Simulation summary

matlockite-type BaFI, (100) surface plane, slab thickness = 6.9 Å
functional: r2SCAN meta-GGA
ionization potential: 5.02 eV

Cs$_{3}$Rb$_{2}$I$_{5}$ (cesium rubidium iodide), (100)-oriented film, ~8 Å slab cut parallel to {211} of the cubic parent structure, with K occupying the outermost Cs sites
functional: r2SCAN meta-GGA
ionization potential: 5.30 eV

CdCu$_{2}$GeS$_{4}$ [I$\bar{4}$2m, no. 121], (100) surface plane, slab thickness = 5.5 Å
functional: r2SCAN meta-GGA
ionization potential: 5.62 eV

BeGeN2 [Pna21], (010) surface, 14.8 Å film
functional: r2SCAN+rVV10
ionization potential: 6.30 eV

BaAl2S4 [P4/nbm], (100) surface, 7.7 Å film
functional: r2SCAN+SOC
ionization potential: 6.57 eV

UNI [P4/nmm, no. 129], two-dimensional crystal, 1 ML
functional: LDA+U
ionization potential: 5.05 eV

LiCaAs (lithium calcium arsenide) [Pnma, no. 62], (001) surface plane, slab thickness = 7.8 Å
functional: DFT (PBEsol)
ionization potential: 2.70 eV

CsFeGaF$_{6}$ (cesium iron gallium fluoride) [P312, no. 149], (11$\bar{2}$0) surface plane, slab thickness = 10.8 Å
functional: HSE06 hybrid DFT
ionization potential: 5.93 eV

Sb$_{3}$AsS$_{6}$ [P2$_{1}$/m, no. 11], two-dimensional crystal, 2 ML
functional: HSE06+D3(BJ)
ionization potential: 5.69 eV

BiCa$_{4}$Te$_{2}$Br [I4/mmm, no. 139], (100) surface plane, slab thickness = 12.5 Å
functional: HSE06 hybrid DFT
ionization potential: 4.45 eV

Li$_{2}$SrSe$_{2}$ (lithium strontium selenide) [P$\bar{3}$m1, no. 164], (11$\bar{2}$0) surface plane, slab thickness = 12.9 Å
functional: HSE06 hybrid DFT
ionization potential: 5.36 eV

orthorhombic SiP$_{2}$ [Pnma, no. 62], two-dimensional crystal, 1 ML
functional: rVV10
ionization potential: 5.78 eV

Sn$_{2}$Te$_{5}$ (tin telluride) [C2/m, no. 12], (100) surface plane, slab thickness = 17.5 Å
functional: DFT (PBEsol)
ionization potential: 4.37 eV

Cs$_{2}$PdH$_{2}$ (cesium palladium hydride) [Pnnm, no. 58], (001) surface plane, slab thickness = 10.8 Å
functional: DFT (PBEsol)
ionization potential: 2.99 eV

In$_{2}$Al$_{3}$Sb$_{5}$ (indium aluminum antimonide) [Imm2, no. 44], (100) surface plane, slab thickness = 8.9 Å
functional: DFT (PBEsol)
ionization potential: 4.80 eV

Cs$_{4}$HgP$_{2}$ (cesium mercury phosphide) [R$\bar{3}$m, no. 166], (11$\bar{2}$0) surface plane, slab thickness = 15.3 Å
functional: DFT (PBEsol)
ionization potential: 2.34 eV

MgAl2Se4 [R-3m], sheet, 1 layer
functional: HSE03+SOC
ionization potential: 5.21 eV

InBa$_{2}$O$_{3}$Cl [P4/nmm, no. 129], (100) surface plane, slab thickness = 8.4 Å
functional: vdW-DF
ionization potential: 4.64 eV

MoReS$_{4}$ (molybdenum rhenium sulfide) [Pm, no. 6], two-dimensional crystal, 1 ML
functional: rVV10
ionization potential: 4.86 eV

SnZn$_{2}$GeAs$_{4}$ [I$\bar{4}$, no. 82], (100) surface plane, slab thickness = 5.7 Å
functional: r2SCAN meta-GGA
ionization potential: 5.11 eV

AgSbS [Pnma], (100) surface, 12.3 Å film
functional: HSE06 hybrid DFT
ionization potential: 5.16 eV

HgGa$_{2}$Se$_{2}$ (mercury gallium selenide) [C2/m, no. 12], (010) surface plane, slab thickness = 7.5 Å
functional: TM
ionization potential: 4.54 eV

ZnAgPS$_{4}$ [I$\bar{4}$, no. 82], (100) surface plane, slab thickness = 5.7 Å
functional: DFT (PBEsol)
ionization potential: 6.14 eV

FeSO$_{4}$ [Pmn2$_{1}$, no. 31], (100) surface plane, slab thickness = 11.9 Å
functional: DFT (PBEsol)
remark: not the ground state
ionization potential: 5.07 eV

Mo3S5Te, sheet
functional: HSE06 hybrid DFT
remark: doubtful
ionization potential: 5.64 eV

BaCuBi [I41md], (110) surface, 6.6 Å film
functional: DFT (PBEsol)
ionization potential: 3.52 eV

CaBi$_{2}$F$_{8}$ (calcium bismuth fluoride), (100)-oriented film, ≈8-Å-thick layer with the outermost F substituted by Cl, indices in the ordered crystal's lattice basis
functional: HSE06 hybrid DFT
ionization potential: 6.17 eV

KTlS (potassium thallium sulfide) [P2$_{1}$/m, no. 11], (100) surface plane, slab thickness = 22.2 Å
functional: DFT (PBEsol)
ionization potential: 3.33 eV

SrPtO3 [R-3], (11-20) surface, 11.1 Å film
functional: HSE06 hybrid DFT
ionization potential: 5.56 eV

ZrS2 [Fd-3m], (001) surface, 7.7 Å film
functional: HSE06 hybrid DFT
ionization potential: 6.35 eV
experimental value: ZrS2 (P-3m1): ionisation energy 6.9 eV (single crystal, (001) face, photoemission threshold)

TlMnCl$_{3}$ (thallium manganese chloride) [Pnma, no. 62], (001) surface plane, slab thickness = 7.2 Å
functional: DFT (PBEsol)
ionization potential: 5.26 eV

HC2N3 [Cmc21], (110) surface, 11.6 Å film
functional: DFT (PBEsol)
ionization potential: 6.60 eV